Calculated properties

Within hybrid DFT (HSE06), a (100)-oriented surface of ScZn2Ga2 (space group I4/mmm) (d_slab = 7.8 Å) is found to have a calculated E_gap of 0.00 eV. The (100) surface of CsNaTe (space group P4/nmm) (13.1 Å film) was studied in DFT (LDA), where its calculated E_gap equals 1.58 eV. Within HISS+SOC, Bi2S2Se (space group Immm) is found to have a calculated E_gap of 0.50 eV. Within hybrid DFT (HSE06), a (101)-oriented surface of AuCuIn4 (space group P4/mmm) (d_slab = 14.8 Å) is found to have a calculated E_gap of 0.00 eV. The (110) surface of AuCu2Zn (space group Pmmm) (17.4 Å film) was studied in DFT (LDA), where its calculated E_gap equals 0.00 eV. Within vdW-DF3-opt1, Ni4Cu4Zn (space group I4/mmm) is found to have a calculated E_gap of 0.00 eV. Within hybrid DFT (HSE06), a (010)-oriented surface of Ca2Pt2In (space group C2/c) (d_slab = 11.3 Å) is found to have a calculated E_gap of 0.00 eV. A (010)-oriented surface of MnTiVS4 (space group Cm) (d_slab = 4.9 Å) was studied in DFT-PBEsol, where its calculated E_gap equals 0.00 eV. A (11-20)-oriented surface of RuRhCoAl (space group P3m1) (d_slab = 6.8 Å) was studied in hybrid DFT (HSE06), where its calculated E_gap equals 0.00 eV. VSiSb (space group P4/nmm) was studied in hybrid DFT (HSE06), where its calculated E_gap equals 0.00 eV. Within PBEsol+D3, a (010)-oriented surface of Ca2SnSe4 (space group Pbam) (d_slab = 11.7 Å) is found to have a calculated E_gap of 0.59 eV. Within MVS, NaLiZnTe2 (space group P3m1) is found to have a calculated E_gap of 2.25 eV. NbCu2 (space group P63/mmc) was studied in hybrid DFT (HSE06), where its calculated E_gap equals 0.00 eV. Within hybrid DFT (HSE06), a sheet of SnBr2 (space group P-3m1) (1 layer) is found to have a calculated E_gap of 3.03 eV. Experimentally, bulk SnBr2 (Pnma) has a band gap of 3.4 eV (powder, 300 K, diffuse reflectance). A (110)-oriented surface of Hf2RuRh (space group Fm-3m) (d_slab = 6.8 Å) was studied in hybrid DFT (HSE06), where its calculated E_gap equals 0.00 eV. Pd6CuAs (space group I4/mmm) was studied in DFT (r2SCAN), where its calculated E_gap equals 0.00 eV. Within DFT-PBEsol, the (11-20) surface of Hg2ZnSTe2 (space group P3m1) (8.7 Å film) is found to have a calculated E_gap of 0.93 eV. Ra2PdO3 (space group Immm) was studied in hybrid DFT (HSE06), where its calculated E_gap equals 1.46 eV. A (110)-oriented surface of Ti2WAl (space group Fm-3m) (d_slab = 8.9 Å) was studied in DFT (r2SCAN), where its calculated E_gap equals 0.00 eV. Within DFT (r2SCAN), a (110) film of Zr3RuO (about 9 Å thick (on the ordered crystal's own axes), with Sn for the outermost Zr) is found to have a calculated E_gap of 0.00 eV. Within hybrid DFT (HSE06), the (11-20) surface of Ru2CoCu (space group P-6m2) (7.8 Å film) is found to have a calculated E_gap of 0.00 eV. Within r2SCAN+rVV10, HfTiV2O8 (space group Cmmm) is found to have a calculated E_gap of 0.00 eV. Within DFT (LDA), a sheet of NbMo4SSe9 (space group Cm) (1 layer) is found to have a calculated E_gap of 0.00 eV. Within HSE03, a thin (100)-oriented layer of Nb4SiBi2 (approximately 10 Å thick, indexed in the unit cell of the ordered structure) is found to have a calculated E_gap of 0.00 eV. Within DFT-PBEsol, a (11-20)-oriented surface of Cr2RhN (space group R3m) (d_slab = 6.7 Å) (remark: doubtful) is found to have a calculated E_gap of 0.00 eV. A (100)-oriented surface of Pd2AuGa2 (space group P4/mbm) (d_slab = 3.6 Å) was studied in hybrid DFT (HSE06), where its calculated E_gap equals 0.00 eV. Within N12-SX, ThTlTe2Br (space group P21/m) is found to have a calculated E_gap of 1.96 eV. A (101)-oriented surface of YScAs (space group P4/nmm) (d_slab = 3.6 Å) was studied in HISS, where its calculated E_gap equals 0.00 eV. A (010)-oriented surface of orthorhombic barium vanadium trisulfide (d_slab = 22.8 Å) was studied in HSEsol, where its calculated E_gap equals 0.00 eV. Within HSE12, SrMg2F6 (space group P-31m) is found to have a calculated E_gap of 10.00 eV. Ti2W2CrMoCo10 (space group Imm2) was studied in DFT-PBEsol, where its calculated E_gap equals 0.00 eV. Hf3Ti2NbCoSb2 (space group Amm2) was studied in DFT (LDA), where its calculated E_gap equals 0.00 eV.